Computed values

compound  space group  system  theory  remark  cell volume per atom [Å³/atom]  experiment
Mn2V3TaTi4  Amm2, #38  +2% axial strain in the [100] direction  HSE06 hybrid DFT  -  14.6  -
In6Zr3HfMg2  I4mm, #107  at a pressure of 1.5 GPa  PET-OMAD-S (machine-learned potential)  -  21.0  -
Ga3AlRh4Y2  Amm2, #38  -  MACE-MPA-0 (machine-learned potential)  -  18.1  -
Tl2CdZnF6  P4/mmm  -  r2SCAN+SOC  -  15.6  -
AsPO2F6  P-1, #2  at a pressure of 8 GPa  r2SCAN+D3(BJ)  -  10.3  -
ZnAuLa2Si2  P-6m2, #187  -  SevenNet-0 (machine-learned potential)  -  23.1  -
Al6AgLa  P4/mmm, #123  -  r2SCAN meta-GGA  -  20.3  -
Ti5ZrO2  Imm2, #44  -  DFT (PBEsol)  doubtful: the cells may differ in a second way, such as a distortion that only some of them made, so their differences needn't come from the stated change  13.9  -
CdZnPb2Sb4  I-4  -  DFT (PBEsol)  -  34.0  -
GaTa3C2  P63/mmc, #194  -  r2SCAN meta-GGA  -  13.1  -
Mo4W2Nb3  P-3m1, #164  -  r2SCAN meta-GGA  -  16.4  -
Li2GeSSe2  Imm2, #44  -  r2SCAN meta-GGA  -  22.3  -
AlGaZn3Se6  R3m, #160  -  HSE06 hybrid DFT  -  22.9  -
wurtzite BP  P63mc  -  PBEsol+D3(BJ)  -  11.3  BP (F-43m): volume = 11.77 Å³/atom (diffraction)
CuNiSr2  Amm2, #38  -  DFT (PBEsol)  -  25.7  -
AlNiPdTi  F-43m, #216  -  MACE-MPA-0 (machine-learned potential)  -  14.0  -
GaHf2N  P63/mmc, #194  -  r2SCAN meta-GGA  -  15.4  -
MnCaSi2O6  R-3, #148  -2% axial strain in the [11-20] direction  r2SCAN+rVV10  -  12.4  unstrained MnCaSi2O6 (C2/c): volume = 11.65 Å³/atom (diffraction)
Zn2MgSe3  P3m1, #156  -  PET-OMAD-S (machine-learned potential)  -  23.6  -
Bi2Te3-type In2Te3  -  -2.4% axial strain in the [0001] direction  rVV10  -  31.9  unstrained In2Te3 (F-43m): volume = 35.18 Å³/atom (diffraction)
Zn2Pt2LaEu  P-3m1, #164  -  HSE06 hybrid DFT  -  23.0  -
Al2RhTi  I4/mmm, #139  at a pressure of 4.5 GPa  HISS  -  14.0  -
NiNbGe  P4/nmm, #129  -  r2SCAN meta-GGA  -  14.2  -
ZnBe3O4  I-42m, #121  -  SevenNet-0 (machine-learned potential)  -  8.2  -